Calculated properties

| formula | symmetry | theory | volume [Å³ per atom] | observed |
|---|---|---|---|---|
| 3R β-CuCNS | R3m, rhombohedral | LDA | 15.9 | CuCNS (Pbca): volume = 16.53 Å³/atom (diffraction) |
| Ga3AlPAs3 | Pmm2 | PBEsol | 22.1 | - |